Computed values

With LDA, we obtain for the (110) surface plane of BaMg₃ (space group No. 225) (5.5 Å film) (remark: doubtful) an average DOS within approximately ±0.2 eV of the Fermi level of 0.982 states/eV per atom.
In the lab, undoped Ba3Y4O9 (R3) shows a band gap of 5.59 eV (powder, diffuse reflectance). With PBEsol, we obtain for Ta_Y (site 4 of 4) in Ba₃Y₄O₉ (space group No. 146) (8.33% Ta) a computed largest gap near EF of 2.948 eV and a computed energy of the lowest unoccupied state relative to the highest occupied state of 0.240 eV.
Calculations on Pd substituting for Ir in Mo3Ir (space group Pm-3n) (1 in 8) with LDA yield an average DOS within approximately ±0.4 eV of the Fermi level of 1.090 states/eV per atom.
Calculations on Ni substituting for Pt in Ir2Pt (space group I4/mmm) (1 in 9) with PBEsol (remark: doubtful) yield a total spin moment ms of the cell of 0.797 μB.
With r²SCAN, we obtain for the (101) surface of K2MnCl4Br2 (space group I4/mmm) (5.7 Å film) a surface formation energy of 0.1 J/m^2.
With HSE06, we obtain for CdZn₂HgSe₄ (space group No. 82) a V/N of 26 Å3/atom.
Calculations on the (101̄0) surface plane of strontium nickelate (space group No. 186) (18.5 Å film) with SOGGA (remark: doubtful: it includes the strain energy of another functional's geometry) yield a surface formation energy of 0.6 J/m^2.
With r²SCAN, we obtain for Y₅PtZn₄ (space group No. 123) an enthalpy of formation of -0.6 eV atom⁻¹.
Calculations on HgZn₃Se₄ (space group No. 156) with PET-OMAD-S (machine-learned potential) yield a min. optical phonon freq. at Γ (imag. as negative) of 24.99 cm^-1.
With r²SCAN, we obtain for the (100) surface plane of Mg₂AuGaSe₄ (space group No. 121) (5.9 Å film) an IP of 6.2 eV.
Calculations on the (100) surface plane of tetragonal barium yttrium tantalate (8.9 Å film) with HSE06 yield an IP of 6.4 eV.
With HSE06, we obtain for Nb_Ti in Cs₂TiP₂ (space group No. 72) (1 in 6) a computed largest gap near EF of 0.501 eV, a computed energy of the lowest unoccupied state relative to the highest occupied state of 0.501 eV, a total spin moment ms of the cell of 1 μB and a largest atomic spin magnetic moment of 0.324 μB.
With PBEsol+SOC, we obtain for the (101) surface plane of Fe₂CoB₂ (space group No. 127) (3.8 Å film) an average DOS within approximately ±0.2 eV of the Fermi level of 0.863 states/eV per atom, a largest atomic spin magnetic moment of 2.243 μB and a max. abs. orbital moment on a single atom of 0.060 μB.
With PBEsol, we obtain for Si substituting for Ge (site 2 of 3) in Y2AgNi3Ge4 (space group C222) (1 in 12) a lattice constant a of 5.742 Å, a unit cell dimension b of 5.773 Å, a length of lattice vector c of 9.774 Å, a mean distance between the dopant and its 4 nearest neighbours of 2.293 Å and a volume change per atom of -0.597 %.
With r²SCAN, we obtain for In_Zn in SrZnOTe (space group No. 4) (1 in 8) a substitution energy E_sub of 1.3 eV.
Calculations on Ru_Ir in Ti₃IrO (space group No. 63) (1 in 6) with r²SCAN yield an average DOS within approximately ±0.4 eV of the Fermi level of 0.617 states/eV per atom.
Calculations on HfZr₂TiSi₄O₁₆ (space group No. 115) with MN15-L yield an energy at which optical absorption first reaches 10 per micrometre of 4.403 eV, a reflectance at 589 nm of 11.29 %, a 589 nm refractive index of 2.012, an extinction coefficient at 589 nm of 0.000, a 193 nm refractive index of 2.349 and an extinction coefficient at 193 nm of 0.514.
Calculations on the (010) surface of RbAu2PSe4 (space group I222) (12.0 Å film) with r2SCAN+D3(BJ)-ATM yield a computed Eg^dir of 1.795 eV.
Calculations on La6CSb2 (space group Fm-3m) with HSE06 yield a computed E_gap of 0.0 eV.
With r²SCAN, we obtain for the (010) surface plane of La₂AlSi (space group No. 38) (6.7 Å film) a computed E_gap of 0.0 eV.
With HSE06, we obtain for neutral V_Ga in InGaB₂As₄ (space group No. 1) (32-atom cell) a computed largest gap near EF of 0.731 eV and a computed energy of the lowest unoccupied state relative to the highest occupied state of 0.000 eV.
With r²SCAN, we obtain for a slab cut parallel to the (112̄0) plane of Ni₃GeSi (about 8 Å thick (on the ordered crystal's own axes), with V for the outermost Ge) an average DOS within approximately ±0.2 eV of the Fermi level of 0.646 states/eV per atom, a spin polarization around the Fermi energy of 13.68 % and a largest atomic spin magnetic moment of 1.913 μB.
Calculations on TaW₄Ir₅ (space group No. 123) with optB88-vdW (remark: doubtful: it includes the strain energy of another functional's geometry) yield an enthalpy of formation of -0.4 eV atom⁻¹.
With PBEsol, we obtain for neutral V_Np in NpPd₃ (space group No. 221) (32-atom cell) an average DOS within approximately ±0.4 eV of the Fermi level of 1.801 states/eV per atom, a spin polarization around the Fermi energy of 11.11 %, a total spin moment ms of the cell of 2.719 μB and a largest atomic spin magnetic moment of 3.085 μB.